Calculated properties

[DFT (r2SCAN)] Rh2AgSe4 (#141), neutral Ag_Rh defect, 28 atoms per supercell, pure elements as reference: E_f = 1.92 eV
[SevenNet-l3i5 (machine-learned potential)] Ca4PbGeO8 (#65): volume per atom = 13.8 A^3/atom
[DFT (LDA)] ZrNbCN (#156): electronic density of states near the Fermi level (within about 0.4 eV) = 0.239 states/eV per atom
[PBEsol+DMFT] Zr4TiCrN6 (#156), O_N defect (site 3 of 6), on 1 of 24 sublattice sites: maximum dynamically screened moment of a d shell in the paramagnetic state = 1.988 Bohr magnetons, maximum instantaneous local moment of a d shell = 2.491 Bohr magnetons
[DFT (r2SCAN)] CdMn2Br6, neutral V_Mn defect in a sheet, 36 atoms per supercell: work function = 6.38 eV
[SOGGA] rhombohedral KNbO3 (R3m), Ge substituting for Nb, 1 in 7 (remark: doubtful): net μ_spin per cell = 0.001 Bohr magnetons, highest spin moment of any atom = 0.000 Bohr magnetons
[WC] Cs2SnCl2I2 (#139), neutral V_Cl defect, 35 atoms per supercell: calculated electronic gap between occupied and empty levels = 0.231 eV
[DFT (PBEsol)] Hf2PdNi3Al2 (#115), Fe_Ni defect (site 2 of 3), on 1 of 12 sublattice sites: substitutional energy = 0.41 eV
[PBEsol+DMFT] Heusler TiCo2Al: maximum dynamically screened moment of a d shell in the paramagnetic state = 0.361 Bohr magnetons, maximum instantaneous local moment of a d shell = 1.582 Bohr magnetons
[rVV10] PtSSe (#6), ultrathin sheet, number of layers: 2: IP = 5.47 eV
[DFT (r2SCAN)] Mg2Au3Bi (#123), (101) face, 15.8 Å slab: surface energy per unit area = 0.88 J/m²
[rigid-ion Morse (force field)] Mg2ZrTiO6 (P21/c): isotropic shear modulus μ (Hill approximation) = 98.80 GPa, VRH Young's modulus = 250.4 GPa, highest phonon frequency at q = 0 for the cell used in the calculation = 848.0 cm^-1, Poisson's ratio from the Hill-averaged bulk and shear moduli = 0.267, longitudinal sound velocity vl (polycrystalline) = 8.448 km/s, polycrystalline transverse sound velocity = 4.763 km/s
[r²SCAN+SOC] La5Ag4Sn (#123), (101) face, 14.6 Å slab: work function = 3.26 eV
[hybrid DFT (HSE06)] Ru4Ir (#166), (10-11) face, 4.6 Å slab: electronic density of states near the Fermi level (within about 0.2 eV) = 0.807 states/eV per atom
[DFT (PBEsol)] PtCuAl6 (Pmmm), Cd substituting for Al (site 1 of 3), 1 in 24: electronic density of states near the Fermi level (within about 0.4 eV) = 0.377 states/eV per atom
[rVV10] PbZnTe2 (#160), ultrathin sheet, number of layers: 3: cleaving energy = 0.34 J/m²
[rVV10] MgSn7O8 (I4mm), Bi substituting for Sn (site 4 of 7), 1 in 14 (remark: doubtful): substitutional energy = 1.35 eV
[MGGAC] CuPtSb (#216), (110) face, 12.9 Å slab: electronic density of states near the Fermi level (within about 0.2 eV) = 0.432 states/eV per atom
[PBEsol+DMFT] Nb5SnGe2 (#69): maximum dynamically screened moment of a d shell in the paramagnetic state = 0.091 Bohr magnetons, maximum instantaneous local moment of a d shell = 1.739 Bohr magnetons
[PET-OMat-S (machine-learned potential)] HfPtNiZn (#119): lowest optical phonon frequency at Γ (imaginary shown as negative) = 124.6 cm^-1
[HSE06+D3(BJ)] Hf3Ta2S6Se4 (#8): calculated energy band gap = 0.00 eV
[DFT (PBEsol)] Y6MnSn2 (#189): lowest optical phonon frequency at Γ (imaginary shown as negative) = 85.46 cm^-1
[HSE03] Sn7Ge4Si (#156), neutral Si_Ge defect (site 1 of 4), 36 atoms per supercell: electronic density of states near the Fermi level (within about 0.4 eV) = 0.079 states/eV per atom
[HSE12] Se (P3121): calculated width of the largest electronic gap close to EF = 1.392 eV, calculated electronic gap between occupied and empty levels = 1.392 eV [measured: band gap = 1.8 eV (hexagonal selenium, quoted experimental value)]
[DFT (r2SCAN)] CsRbHCl (#160), neutral Cs_i defect, 28 atoms per supercell: displacement d_max of the most displaced host atom = 2.035 angstrom
[mTASK] WSSe (Pnnm), sheet, 2 layers: EA = 3.38 eV
[PBEsol+U] BaNiO3 (P63mc), Ti substituting for Ba, 1 in 6 (remark: doubtful: this method may have relaxed the cell to another structure than the given one): highest spin moment of any atom = 0.913 Bohr magnetons
[r²SCAN+D3(BJ)] HfZrTi2S8 (#12): harmonic mean of the directional hole effective masses = 0.653 m_e
[hybrid DFT (HSE06)] Ti2WSi2 (#127), neutral V_W defect, 30 atoms per supercell, pure elements as reference (remark: doubtful: it includes the strain energy of another functional's geometry): E_f = 2.92 eV
[hybrid DFT (HSE06)] Pt2CuAl (#123), Cd_Cu defect, on 1 of 8 sublattice sites (remark: doubtful: it includes the strain energy of another functional's geometry): substitutional energy = 0.50 eV
[DFT (LDA)] MnAg3S4 (#121), (100) face, 8.4 Å slab: work function = 5.51 eV
[hybrid DFT (HSE06)] GaAl6N7 (#44), C_N defect (site 1 of 4), x_C = 14.3% (remark: doubtful: the moment doesn't fit the electron count, so bands are partly filled on this k-mesh): calculated width of the largest electronic gap close to EF = 0.785 eV, calculated electronic gap between occupied and empty levels = 0.000 eV, net μ_spin per cell = 0.600 Bohr magnetons, highest spin moment of any atom = 0.232 Bohr magnetons